## fcc Co
EAM (force field) results
atomic volume: 11.2 Å³ per atom
observed: volume = 11.13 Å³/atom (diffraction)